According to MACE-MPA-0+D3(BJ) (machine-learned potential), rock-salt RbBr [Fm-3m, cubic] (-1.5% biaxial strain in the (110) plane) has a volume of 40 Å³/atom. When unstrained RbBr (Fm-3m) is measured, the volume is 40.65 Å³/atom (diffraction).
At the MACE-MPA-0 (machine-learned potential) level, LiNbO3 [R3m] shows a volume of 13 Å³/atom. In the lab, LiNbO3 (R3c) shows a volume of 10.62 Å³/atom (diffraction).
According to DFT-r2SCAN, Cd₂Hg₂STe₃ [Pm, monoclinic] (remark: doubtful: it includes the strain energy of another functional's geometry) has an energy of formation of -0.4 eV/atom.
At the PBE+rVV10L level, L12 Pt3Ag [Pm-3m] shows an energy of formation of 0.0 eV/atom.
According to AM05, AlB3N4 [C2/m] has a mean electron mass of 0.85 m_e.
According to DFT-PBE, GaAlSb₂ [R3m, rhombohedral] (+0.5% biaxial strain in the (0001) plane) has a lattice constant a of 4.424 Å, a lattice constant c of 21.50 Å, a density of 4.652 g/cm³, a mean distance to the nearest neighbour of 2.698 Å, a shortest distance from Ga to its first shell of neighbours of 2.695 Å and a longest distance from Ga to its first shell of neighbours of 2.704 Å.
At the DFT-PBEsol level, BaAl₂ZrO₆ [I-42m, tetragonal] shows a hole mass (harmonic mean over directions) of 0.976 m_e.
At the PBE+U level, VNbO₄ [Cmmm, orthorhombic] (spins alternating (110) planes) (remark: doubtful: it includes the strain energy of another functional's geometry) shows an energy relative to the ferromagnetic start of -19.58 meV per V atom.